Calculated properties

Compound & Space group & System & Method & Remark & Result & experiment \\
\hline
copper vanadium telluride Cu$_2$VTe$_4$ & P$\bar{4}$2m & - & optB88-vdW & doubtful: it includes the strain energy of another functional's geometry & enthalpy of formation -0.13 eV per atom & - \\
W$_2$SiGe & P2/m & at the lattice parameters of Ti$_2$SiGe & r2SCAN & - & mean nearest-neighbour distance 2.548 Å; W-site bond length averaged over the 12 nearest neighbours 2.815 Å & - \\
lutetium scandium indium nitride LuScIn$_2$N$_4$ & P2/m & - & mBEEF & - & electron band mass 0.22 mₑ & - \\
CsAt & Pm-3m & - & PBEsol & - & average volume per atom 49.0 Å³/atom & - \\
Hf$_2$CO & I4$_1$/amd & - & TM & - & enthalpy of formation -1.87 eV per atom & - \\
hafnium thorium iodide HfThI$_8$ & I$\bar{4}$m2 & - & HSE06 & without LO-TO splitting & highest phonon wavenumber at q = 0 (without LO–TO splitting) 159 1/cm & - \\
VMn$_2$Al intermetallic & Fm$\bar{3}$m & - & r2SCAN+rVV10 & doubtful & magnetic moment per atom 1.03 μ_B/atom & saturation moment per atom = 0.485 μB (full Heusler, 5 K, magnetisation) \\
Ta$_3$Mo intermetallic & Cmcm & at the lattice parameters of V$_3$Mo & TPSS & - & average DOS within approximately ±0.2 eV of the Fermi level 0.753 states/eV per atom & - \\
Cd$_5$S$_3$Te$_2$ & Imm2 & - & r2SCAN & - & minimum optical phonon frequency ω$_{min}$ at the Γ point (imaginary modes negative) 31.32 1/cm; average κ$_L$ at 300 K 3.874 W/m-K; direction-averaged lattice contribution to the thermal conductivity at 300 K with every element isotopically pure 3.932 W/m-K & - \\
LaSbO4 & I41/a & - & SevenNet-l3i5 (machine-learned potential) & - & bulk modulus B$_0$ 113 GPa & - \\
hafnium disilicide & P6$_2$22 & - & r2SCAN & - & enthalpy of formation -0.46 eV per atom & - \\
Sn$_4$Pb$_2$SiC & I$\bar{4}$ & - & r2SCAN & - & enthalpy of formation 0.40 eV per atom & - \\